DFT results

| compound | symmetry | case | theory | remark | result | experiment |
|---|---|---|---|---|---|---|
| Y₂W₂O₇ | I4₁/a, #88 | - | r2SCAN+U | - | bulk elastic modulus 200 GPa | - |
| KBa₃Sr₄Ir₄Ta₄O₂₄ | P4̄3m, #215 | - | r2SCAN meta-GGA | - | E_form -2.60 eV per atom | - |
| Cu₁₅Sn₁₆I | R3̄m, #166 | - | a learned potential, on slabs that it relaxed and DFT didn't | - | mean surface energy γ of the equilibrium morphology (slabs relaxed by ML force field, not by DFT) 0.65 J/m^2; fractional contribution of the dominant facet family to the Wulff surface area, using MLFF-relaxed rather than DFT-relaxed slabs 56 %; flatness of the Wulff construction from slabs optimized with a machine-learned interatomic potential and not with DFT 2.4; Wulff shape elongation (MLIP-relaxed slabs, no DFT relaxation) 1; sphericity Ψ of the Wulff construction from slabs optimized with a machine-learned interatomic potential and not with DFT 0.79 | - |
| PaCoSi | Pnma, #62 | - | r2SCAN meta-GGA | - | E_form -0.60 eV per atom | - |
| ordered ScAs₀.₅P₀.₅ | P4/nmm, #129 | (111) surface | r2SCAN meta-GGA | - | workfunction 4.37 eV | - |
| IrSi₂ | P4/mbm, #127 | - | r2SCAN meta-GGA | - | cell volume per atom 14.9 Å³/atom | - |
| zeta-niobia | - | - | DFT (PBEsol) | - | cell volume per atom 12.0 Å³/atom | volume = 11.91 Å³/atom (diffraction) |
| Sr2IrO5 | R3 | - | HSE06 hybrid DFT | - | calculated band-gap energy 2.05 eV | - |
| YCuOBr₂ | P4/nmm, #129 | - | HSE06 hybrid DFT | - | calculated band-gap energy 3.23 eV | - |
| LuRh₂Cd₂ | I4/mmm, #139 | (001) surface | r2SCAN meta-GGA | - | surface energy γ 0.61 J/m^2 | - |
| Gd2Pd2O7 | Imma | (011) surface | r2SCAN meta-GGA | may be polar | surface energy γ 1.41 J/m^2 | - |
| Ti₉Pt₂C₈ | R3̄m, #166 | (0001) surface, slab: large | r2SCAN meta-GGA | - | r2SCAN-calculated oxygen adsorption energy ΔE_O 0.76 eV | - |
| La2Ir2O7 | Pnnm | - | r2SCAN meta-GGA | - | bulk elastic modulus 153 GPa | - |
| W2Sb2O11 | R32 | (0001) surface | band alignment in G0W0 (on r2SCAN's bands) | - | E_vac − E_VBM at the G0W0 level 10.63 eV; G0W0 electron affinity of the most stable surface 5.25 eV | - |
| Ti₂Ru₄SnGe | I4₁/amd, #141 | - | r2SCAN meta-GGA | - | E_form -0.69 eV per atom | - |
| Pa₂C | P3̄m1, #164 | (011̄3) surface | r2SCAN meta-GGA | - | surface energy γ 1.30 J/m^2 | - |
| wolframite indium tantalate | P2/c, #13 | - | r2SCAN meta-GGA | - | ρ_calc 8.23 g/cm³; formation energy with respect to competing phases -58 meV atom⁻¹; atomisation energy per atom 6.25 eV per atom | - |
| WRe | C2/m, #12 | - | r2SCAN meta-GGA | - | magnetic moment 0.00 μB per atom | - |
| BaMg₃Ga₂Ge₂O₁₀Cl₂ | C2, #5 | carriers: electrons | HSE06 hybrid DFT | - | smallest vertical energy difference, up to 5 eV, between the electron band and the next band near the conduction band edge in HSE06 1.43 eV | - |
| HgVO3 | P-1 | - | r2SCAN+rVV10 | - | ρ_calc 7.26 g/cm³; formation energy with respect to competing phases 43 meV atom⁻¹; atomisation energy per atom 4.71 eV per atom | - |
| RbNb₄O₁₀ | P1̄, #2 | - | r2SCAN meta-GGA | - | calculated band-gap energy 0.00 eV | - |
| YAl₂₆B₅₄ | P6/mmm, #191 | - | r2SCAN meta-GGA | - | magnetic moment 0.00 μB per atom | - |
| B2 iron monosilicide | - | - | r2SCAN, harmonic | - | lowest zone-centre optical mode frequency calculated with r2SCAN (negative if imaginary) 335 1/cm; highest Γ-point phonon frequency without LO-TO splitting (r2SCAN) 335 1/cm; DFT (r2SCAN) frequency of the lowest-lying period-doubling lattice mode (imaginary taken as negative) 197 1/cm; largest imaginary phonon frequency (r2SCAN, given as negative, 0 if none) 0 1/cm; maximum phonon energy ħω_max (r²SCAN) 514 1/cm; avg. phonon freq. (DFT, r2SCAN) 313 1/cm | FeSi (cubic B20, P213): highest zone-centre phonon = 436 cm⁻¹ (Raman scattering) |
| Mg11ZnSe12 | P3m1 | - | HSE06 hybrid DFT | - | calculated band-gap energy 2.92 eV | - |